1. 3R-MoSe₂, 2D sheet, 4-layer slab: PBE+D3(BJ) cleavage energy 0.57 J/m²
2. tetragonal GaPO₄(100) surface (#82), d_slab = 7.4 Å: r²SCAN (remark: doubtful: it includes the strain energy of another functional's geometry) surface energy 1.03 J/m²
3. triclinic AlMo₂WN₄ (#1): r²SCAN N(E) within ~0.4 eV of E_F 0.362 states/eV per atom
4. 2H-WSe₂, at a (0001) biaxial strain of +0.8%: PBE+D3(BJ) unit cell dimension a 3.307 angstrom, length of lattice vector c 12.73 angstrom [experiment: unstrained WSe2 (P63/mmc): a = 3.286 Å (synchrotron powder XRD)]
5. tetragonal MnZrSr₂O₆ (#123): LDA net magnetization 0.30 μB per atom
6. monoclinic ordered Hf₀.₇₅Zr₀.₂₅O₂ (#10): RPBE computed widest DOS gap near the Fermi level E_F 3.796 eV, computed E_LUMO − E_HOMO 3.796 eV
7. monoclinic Al₁₁La₃ (#12), Ge substitutional on Al (Ge_{Al}) (12-fold site), 1 in every 22 substituted: GGA-PBEsol N(E) within ~0.4 eV of E_F 0.408 states/eV per atom
8. FeNi, film with its surfaces parallel to the (110) planes, ca. 10 Å thick: GGA-PBEsol (remark: doubtful) spin polarization P close to the Fermi level -60.71 %